mu-Co7Mo6; DFT-r2SCAN (remark: doubtful); mean atomic volume: 12.8 Å³/atom [experimental value: volume = 12.90 Å³/atom (diffraction)]
MoTiCN (#160), at 3 GPa; PET-MAD-S 1.6 (machine-learned potential); mean atomic volume: 9.9 Å³/atom
ZrHf2Pb2O8 (#12), at 10 GPa; DFT-PBEsol; mean atomic volume: 14.2 Å³/atom
TiTa4Hf3Si4 (#38), -2% biaxial strain in the (001) plane; DFT-r2SCAN; mean atomic volume: 16.3 Å³/atom
CTe2 (#136); rVV10; mean atomic volume: 35.0 Å³/atom
Sn2Au5Cu5 (#3), at 7.5 GPa; DFT-HSE06; mean atomic volume: 15.2 Å³/atom
BiIn2Au2 (#164); rMS-RPBEl; mean atomic volume: 25.0 Å³/atom
In3AgAs2S2 (#115); BEEF-vdW; mean atomic volume: 28.1 Å³/atom
Zr3PtS6Se2 (P3m1), -1.5% biaxial strain in the (0001) plane; MACE-MPA-0+D3(BJ) (machine-learned potential); mean atomic volume: 21.5 Å³/atom
ZnCuNiY (#160), -2% uniaxial strain along [11-20]; DFT-r2SCAN; mean atomic volume: 16.8 Å³/atom
RhTlCs2Cl6 (#225); PET-OMAD-S+D3(BJ) (machine-learned potential); mean atomic volume: 27.8 Å³/atom
C15 Al2U, +2.4% uniaxial strain along [001]; BEEF-vdW; mean atomic volume: 19.7 Å³/atom
C22H12S2 (#4); rVV10; mean atomic volume: 10.3 Å³/atom [experimental value: volume = 10.66 Å³/atom (293 K, diffraction)]
NiPt6VMn (#42); DFT-PBEsol; mean atomic volume: 14.0 Å³/atom
CoMnTi6 (#47); DFT-PBEsol; mean atomic volume: 14.5 Å³/atom
W3TaSSe7 (#8); rev-vdW-DF2; mean atomic volume: 20.6 Å³/atom
RbYIn2Br6 (R3), -0.8% biaxial strain in the (10-10) plane; DFT-PBEsol; mean atomic volume: 37.9 Å³/atom
Fe11Si (Cmmm), at 3 GPa; SevenNet-0 (machine-learned potential); mean atomic volume: 11.3 Å³/atom
AlNi6Mo5 (#71); DFT-r2SCAN; mean atomic volume: 12.8 Å³/atom
RhReHf2 (#123); PET-OMat-S (machine-learned potential); mean atomic volume: 17.5 Å³/atom
TaGeSe2 (#194); r²SCAN+SOC; mean atomic volume: 22.1 Å³/atom
Zn4Hg2SeTe5 (#156); PET-OMat-S (machine-learned potential); mean atomic volume: 30.9 Å³/atom
PdRh (#141), +1% uniaxial strain along [001]; PET-OMat-S (machine-learned potential); mean atomic volume: 14.7 Å³/atom
Sb4Te3 (#166); r²SCAN+D3(BJ); mean atomic volume: 32.0 Å³/atom [experimental value: volume = 31.50 Å³/atom (293 K, diffraction)]
Ar (#229), at 2 GPa; rVV10; mean atomic volume: 28.5 Å³/atom
Mg4SSe2Te (#25), at 2 GPa; DFT-PBEsol; mean atomic volume: 25.7 Å³/atom
Kr (#225), at 8 GPa; HSE06+D3; mean atomic volume: 29.0 Å³/atom
C5H4N2O3Se2 (#2), at 3 GPa; rVV10; mean atomic volume: 10.5 Å³/atom
SnSe2 (#166); r²SCAN+rVV10; mean atomic volume: 26.8 Å³/atom [experimental value: SnSe2 (P-3m1): volume = 25.74 Å³/atom (diffraction)]
PbSi2Ge3 (#21); DFT-PBEsol; mean atomic volume: 24.2 Å³/atom
Al3NiOs2U3 (#189); DFT-PBEsol; mean atomic volume: 17.5 Å³/atom
Bi4Sn4RbCs3 (#8), -1.5% uniaxial strain along [001]; DFT-r2SCAN; mean atomic volume: 43.1 Å³/atom